4H-silicon; PBEsol (remark: without LO-TO splitting); highest-frequency Γ mode without LO–TO splitting 506 cm^-1 [measured: Si (diamond cubic, Fd-3m): highest zone-centre phonon 520 cm⁻¹ (single crystal, micro-Raman)]